Computed values

hexagonal Sn2Cu2Pd (P-6m2) was studied in HSE06, where its lowest Γ-point phonon frequency excluding acoustic modes (imaginary reported as negative) equals 41.68 cm⁻¹.
rhombohedral ordered PbS0.2Te0.8 (R-3m) was studied in MACE-MPA-0 (machine-learned potential), where its bulk modulus equals 39 GPa.
rhombohedral Bi2BeCs4 (R-3m) was studied in PET-OMat-S (machine-learned potential), where its polycrystalline shear modulus in the Voigt-Reuss-Hill approximation equals 3.77 GPa, its E_Hill equals 9.85 GPa, its second-order elastic constant C11 equals 14.38 GPa, its second-order elastic constant C12 equals 6.01 GPa, its second-order elastic constant C13 equals 3.33 GPa and its second-order elastic constant C33 equals 22.52 GPa.
Within r2SCAN, rhombohedral ordered In0.8Ga0.2As0.2Sb0.8 (R3m) is found to have a density of states within about 0.2 eV of the Fermi energy of 0.030 states/eV per atom.
Ti3Sn (Pm-3m) (+1% uniaxial strain along [111], other dimensions held) was studied in HSE06, where its lowest Γ-point phonon frequency excluding acoustic modes (imaginary reported as negative) equals 121.5 cm⁻¹.
Within SCAN, Mg2Sn4Se5Te (P3m1) (remark: doubtful: it includes the strain energy of another functional's geometry) is found to have a ΔH_f of -0.62 eV atom⁻¹.
Within r2SCAN, MoN2 (P63/mmc) (at 10 GPa) is found to have a V/N of 9.2 Å³ per atom.
Mg4Ta2O9 (P63/m) was studied in SevenNet-l3i5 (machine-learned potential), where its ΔH_f equals -2.76 eV atom⁻¹.
trigonal ordered CaAuAs0.5Sb0.5 (P3m1) was studied in PET-MAD-S 1.6 (machine-learned potential) (remark: without LO-TO splitting), where its ω_max(Γ) equals 207 cm⁻¹.
palmierite-type Ba3Nb2O8 (R-3m) (-2.4% biaxial strain in the (0001) plane) was studied in HSE06+BSE, where its E_b (lowest direct exciton) equals 1.252 eV, its lowest dipole-allowed exciton energy equals 5.146 eV and its real part of the complex refractive index at 589 nm with excitonic effects equals 2.012.
Within OFR2, cubic PdInAu (F-43m) is found to have a V/N of 20.4 Å³ per atom.
Within r²SCAN+SOC, Rh5Zn (Cmmm) is found to have a V/N of 13.7 Å³ per atom.
Within DD-RSH-CAM, rhombohedral CdCN2 (R-3m) is found to have a calculated bandgap of 4.43 eV.
tetragonal RuTa2 (P4/mmm) was studied in PBEsol, where its intrinsic resistivity at 300 K equals 52.9 μΩ cm.
tetragonal AuY2LiO2Te2 (P-4m2) (+1.6% [100] uniaxial strain) was studied in r2SCAN (remark: without LO-TO splitting), where its ω_max(Γ) equals 468 cm⁻¹.
Within r2SCAN, tetragonal SnPd2Au (I-4m2) is found to have a calculated bandgap of 0.00 eV.
Within PBEsol, tetragonal SiS2 (I-42d) (+1.6% biaxial strain parallel to (110)) is found to have a V/N of 22.0 Å³ per atom. In the lab, unstrained SiS2 (I-42d) shows a volume of 21.34 Å³/atom (diffraction).
Within MACE-MPA-0 (machine-learned potential), orthorhombic Cu2GeSSe2 (Cmc21) ((010)-plane biaxial strain: +2.4%, cell clamped out of plane) is found to have a lowest Γ-point phonon frequency excluding acoustic modes (imaginary reported as negative) of 49.93 cm⁻¹.
tetragonal MgAs2 (I4122) was studied in PET-OMAD-S (machine-learned potential), where its polycrystalline shear modulus in the Voigt-Reuss-Hill approximation equals 14.56 GPa, its E_Hill equals 38.68 GPa, its second-order elastic constant C11 equals 41.75 GPa, its second-order elastic constant C12 equals 33.37 GPa, its second-order elastic constant C13 equals 30.78 GPa and its second-order elastic constant C33 equals 71.82 GPa.
tetragonal BaSiN2 (I-42d) was studied in PBEsol, where its second-order elastic constant C13 equals 114.3 GPa, its second-order elastic constant C33 equals 151.9 GPa, its second-order elastic constant C44 equals 40.42 GPa, its isotropic Poisson ratio (VRH) equals 0.355, its polycrystalline longitudinal sound velocity equals 5.944 km/s and its polycrystalline shear wave velocity equals 2.818 km/s.
tetragonal ordered Cs0.5Rb0.5BrF (I4mm) was studied in r²SCAN+D3(BJ), where its calculated bandgap equals 2.72 eV.
Within r2SCAN, tetragonal TiPbO3 (-2.4% [100] uniaxial strain) is found to have a V/N of 13.3 Å³ per atom. In the lab, unstrained TiPbO3 (P4mm) shows a volume of 12.66 Å³/atom (90 K, diffraction).
trigonal GaSc2N3 (P3m1) was studied in PET-OMAD-S (machine-learned potential) (remark: without LO-TO splitting), where its ω_max(Γ) equals 663 cm⁻¹.
In4NAs3 (R3m) (-2.4% biaxial strain in the (0001) plane) was studied in HSE06, where its calculated bandgap equals 0.00 eV.